Cd1 Mg1 O6 Zn4 (P3), neutral Mg-on-Zn antisite (site 1 of 2), 36-atom cell by HSE06 => calculated widest gap near the Fermi level 2.717 eV, calculated gap between filled and empty levels 2.717 eV
As2 Ge2 Te5 (P-3m1) by r2SCAN+rVV10 => calculated widest gap near the Fermi level 0.296 eV, calculated gap between filled and empty levels 0.296 eV
Mg1 S2 Te2 Zn3 (Pm), As substituting for Te (next to 2 Mg and 2 Zn), 12.5% As by r2SCAN+D3(BJ)-ATM (remark: doubtful: the moment doesn't fit the electron count, so bands are partly filled on this k-mesh) => calculated widest gap near the Fermi level 0.860 eV, calculated gap between filled and empty levels 0.000 eV
Bi1 Br6 In1 Tl2 (R3), neutral H interstitial defect, 30-atom cell by DD-r2SCANH (remark: doubtful) => calculated widest gap near the Fermi level 1.551 eV
Al4 As3 Ga1 P2 (R3m) by r2SCAN+D4 => calculated widest gap near the Fermi level 1.569 eV, calculated gap between filled and empty levels 1.569 eV
CdZn2S2Te (Imm2), Cu substituting for Zn, 25% Cu by HSE06 (remark: doubtful) => calculated widest gap near the Fermi level 1.269 eV, net spin moment of the cell 0.000 μB, largest spin moment on one atom 0.000 μB
Al1 As1 In1 P1 (I2_12_12_1) by LC-ωPBE => calculated widest gap near the Fermi level 6.240 eV, calculated gap between filled and empty levels 6.240 eV
wurtz-stannite Cu2HgSiS4, As substituting for Hg, 1 in 4 by OFR2 => calculated widest gap near the Fermi level 0.385 eV, calculated gap between filled and empty levels 0.385 eV
Ba1 Mg1 O7 Te2 (Ama2), Sb substituting for Te (4-fold site), 1 in 12 by r2SCAN (remark: doubtful: the cell isn't fully relaxed) => calculated widest gap near the Fermi level 1.639 eV, calculated gap between filled and empty levels 0.986 eV
Zr3GeO8 (I-42m) by sX-LDA => calculated widest gap near the Fermi level 5.598 eV, calculated gap between filled and empty levels 5.598 eV
Cl6 Cu2 Mo1, neutral Cl vacancy in a sheet, 36-atom cell by HSE06 => calculated widest gap near the Fermi level 1.086 eV, calculated gap between filled and empty levels 0.422 eV, net spin moment of the cell 9 μB, largest spin moment on one atom 2.048 μB
Na2TiF6 (P-31m), neutral F vacancy, 27-atom cell by SOGGA => calculated widest gap near the Fermi level 5.010 eV, calculated gap between filled and empty levels 0.000 eV
Bi2 Mo1 O6 (P4_2/mnm), Sn substituting for Bi, 25% Sn by HSE06 (remark: doubtful: the k-mesh, or the interpolation on it, may be too coarse) => calculated widest gap near the Fermi level 1.116 eV, net spin moment of the cell 0.500 μB, largest spin moment on one atom 0.242 μB; vs expt.: undoped Bi2 Mo1 O6 (Pca21): band gap = 2.6 eV (photocatalyst sample)
HgZn7SeTe7 (Pm), neutral Se-on-Te antisite (site 7 of 7), 32-atom cell by DD-r2SCANH+SOC => calculated widest gap near the Fermi level 1.257 eV, calculated gap between filled and empty levels 1.257 eV
Ga4Al6P5Sb5 (P1) by HSE06 => calculated widest gap near the Fermi level 0.667 eV, calculated gap between filled and empty levels 0.667 eV
CuHfNS (R-3m) by r2SCAN+SOC => calculated widest gap near the Fermi level 1.082 eV, calculated gap between filled and empty levels 1.082 eV
Hf2ZrSnSe8 (P3m1), Al substituting for Sn, 1 in 4 by HSE06+D3(BJ) => calculated widest gap near the Fermi level 0.849 eV, calculated gap between filled and empty levels 0.000 eV, largest spin moment on one atom 0.130 μB
Ba4 Br1 H1 N2 (R-3m) by GW (G₀W₀@r2SCAN) => calculated widest gap near the Fermi level 1.967 eV, calculated gap between filled and empty levels 1.967 eV
Cs1 H2 K1 Pd1 (I4mm) by r2SCAN50 => calculated widest gap near the Fermi level 3.798 eV, calculated gap between filled and empty levels 3.798 eV
Cd3 In1 O6 Sc1 (R3m), Pb substituting for In, 1 in 4 by HISS => calculated widest gap near the Fermi level 1.261 eV, calculated gap between filled and empty levels 0.000 eV
Al3 Ga1 N4 (I-42m) by r2SCAN+D3(BJ)-ATM => calculated widest gap near the Fermi level 3.982 eV, calculated gap between filled and empty levels 3.982 eV; vs expt.: Al0.75Ga0.25N (alloy, wurtzite, P63mc): band gap = 5.25 eV (film, 300 K, deep-UV photoluminescence)
monoclinic ZrO2 (P21/c), Ca substituting for Zr, 1 in 8 by GW (G₀W₀@r2SCAN) => calculated widest gap near the Fermi level 3.281 eV, calculated gap between filled and empty levels 1.425 eV; vs expt.: undoped ZrO2 (P21/c): band gap = 5.5 eV
Cd2 O6 Si1 Sn1 (R3), neutral Cd-on-Sn antisite, 40-atom cell by HSE06 => calculated widest gap near the Fermi level 1.711 eV, calculated gap between filled and empty levels 1.185 eV, net spin moment of the cell 2 μB, largest spin moment on one atom 0.293 μB
Ga4 S1 Se3 (Pmn2_1) by r2SCAN+D3(BJ) => calculated widest gap near the Fermi level 1.537 eV, calculated gap between filled and empty levels 1.537 eV
As2 Cs1 Cu2 Rb3 (Pm) by DD-r2SCANH => calculated widest gap near the Fermi level 2.017 eV, calculated gap between filled and empty levels 2.017 eV
wurtzite gallium phosphide (P6_3mc), Ta substituting for Ga, 1 in 18 by DD-RSH-CAM => calculated widest gap near the Fermi level 1.128 eV, calculated gap between filled and empty levels 1.128 eV, net spin moment of the cell 2 μB, largest spin moment on one atom 1.111 μB; vs expt.: GaP (P63mc): band gap = 2.19 eV (nanostructure, film, 10 K, photoluminescence excitation)
H10 Mg1 O10 P2 (P-1), N substituting for P, 1 in 4 by r2SCAN-L => calculated widest gap near the Fermi level 5.537 eV, calculated gap between filled and empty levels 5.537 eV
Be2 F8 Na1 Rb3 (P-3m1), Li substituting for Be, 25% Li by B3LYP => calculated widest gap near the Fermi level 7.620 eV, calculated gap between filled and empty levels 0.821 eV, net spin moment of the cell 1 μB, largest spin moment on one atom 0.315 μB
sulfur trioxide (P2_1/c), Sb substituting for S, 12.5% Sb by r2SCAN+D3(BJ) => calculated widest gap near the Fermi level 2.411 eV, calculated gap between filled and empty levels 0.710 eV
Mo1 Se4 W1 (P-6m2), Nb substituting for W, 1 in 4 by r2SCAN+rVV10 (remark: doubtful) => calculated widest gap near the Fermi level 0.598 eV; vs expt.: Mo0.5W0.5Se2 (monolayer, P63/mmc): optical gap = 1.57 eV (monolayer, 300 K, photoluminescence)
Na1 O8 Rb3 W2 (P-3m1), Mo substituting for W, 1 in 6 by HSE06 => calculated widest gap near the Fermi level 6.426 eV, calculated gap between filled and empty levels 6.426 eV
Ca1 Pb2 Sn1 Te4 (P2/m) by HSE06 => calculated widest gap near the Fermi level 0.923 eV, calculated gap between filled and empty levels 0.923 eV